| Formula | Symmetry | System | Method | Computed band gap [eV] | expt. |
|---|---|---|---|---|---|
| Al2InSb3 | Cc, no. 9 | (0 1 0) surface, slab thickness = 13.3 Å | HISS+SOC | 1.33 | - |
| Ni3Sr2 | Cmce, no. 64 | (1 1 0) surface, slab thickness = 6.7 Å | HSE06 hybrid DFT | 0.00 | - |
| AlPtCa | Pbcm, no. 57 | (0 1 0) surface, slab thickness = 15.1 Å | HSE06 hybrid DFT | 0.00 | - |
| CuP2BiSe6 | R-3, no. 148 | sheet, 1 ML | HSE06+D3 | 2.36 | bulk CuP2BiSe6 (P-31c): band gap = 1.2 eV (powder, 295 K, diffuse reflectance) |
| Cu2Ni3Co2Ru | C2/m, no. 12 | - | r2SCAN meta-GGA | 0.00 | - |
| VNiSi | Pnma | (010) surface, 7.0 Å film | DFT (PBEsol) | 0.00 | - |
| Zr2Se3Te | C2/m | - | HSE06+D3 | 0.42 | - |
| Co5Cr | - | (100) film, t_film ≈ 7 Å, surface ∥ parent {110}_cubic, outermost Co → Mn | PBEsol+DMFT | 0.00 | - |